First-principles data

CuGaSiSe4 [Ama2] | PET-OMat-S (machine-learned potential) | shear modulus (Hill average) 20.50 GPa | Young's modulus (Hill average) 51.48 GPa | highest zone-centre vibration of the computed cell 443.6 cm⁻¹ | energy relative to the I-4 order 44.10 meV/atom | Poisson's ratio (Hill average) 0.255 | longitudinal speed of sound in a polycrystal 3.648 km/s
Ti₆IrBi [Pm3̄] | r²SCAN | volume 16.9 Å³/atom
SiSe₂ (silicon(IV) selenide) [P3̄m1], uniaxial strain ∥ [112̄0]: -1% | r2SCAN+D3(BJ) | computed smallest direct gap 1.483 eV
Ta4Ni [I4/m] | SevenNet-0 (machine-learned potential) (remark: doubtful: it relaxed to a cell whose proportions differ from the given one's by over 8%) | shear modulus (Hill average) 30.25 GPa | Young's modulus (Hill average) 86.43 GPa | elastic constant C11 234.0 GPa | elastic constant C12 179.7 GPa | elastic constant C13 185.4 GPa | elastic constant C33 246.3 GPa
Gd3YCd12 [P-6m2] | HSE | net moment 1.40 μB/atom
Rh₄CuZnGa₂ [P4/mmm], P4/mmm configuration, 100% heteroatomic pairs | r²SCAN | density of states within about 0.4 eV of the Fermi level 0.598 states/eV per atom
WMoRu₅Ir [P1] | HSE | density of states within about 0.4 eV of the Fermi level 0.628 states/eV per atom
C15 ZrCr₂ [Fd3̄m], +1.5% equibiaxial strain in (111) | GGA-PBEsol | volume 14.8 Å³/atom; vs experiment: unstrained ZrCr2 (Fd-3m): volume 15.65 Å³/atom (diffraction)
ordered Ta₀.₅Nb₀.₅Co₂ [P3̄m1], P3̄m1 configuration, 38% heteroatomic pairs | HSE12s | computed band gap 0.00 eV
RbCuWO₄ [I4̄], +3% equibiaxial strain in (001) | GGA-PBEsol | energy relative to the unstrained cell 3.740 meV/atom | mean in-plane stress, positive in tension 1.245 GPa
ZrCoNi [Cmcm] | MACE-MPA-0 (machine-learned potential) | lowest optical phonon at the zone centre (negative if imaginary) 111.1 cm⁻¹
MAX-phase Ta₂GaC, +2.25% strain along [11̄00], no Poisson relaxation | GGA-PBEsol | density of states within about 0.2 eV of the Fermi level 0.397 states/eV per atom | energy relative to the unstrained cell 7.183 meV/atom | uniaxial stress, positive in tension 7.353 GPa
BiInO3 [Pna21] | PET-OMAD-S (machine-learned potential) | volume 13.9 Å³/atom; vs experiment: volume 13.99 Å³/atom (diffraction)
TaAs₂PO₁₀ [Fmmm], pressure: 8 GPa | HSE06@PBE | computed band gap 3.17 eV
γ-CuI [F-43m] | LDA+U | Poisson's ratio (Hill average) 0.358 | longitudinal speed of sound in a polycrystal 3.437 km/s | transverse speed of sound in a polycrystal 1.616 km/s | elastic Debye temperature 183.1 K; vs experiment: longitudinal speed of sound 2.797 km/s (zincblende, single crystal, 300 K, Hill average of single-crystal constants, ultrasonic pulse), Debye temperature 181 K (zincblende)
Ti2V4Pd3 [Fmm2] | HSE | density of states within about 0.2 eV of the Fermi level 0.690 states/eV per atom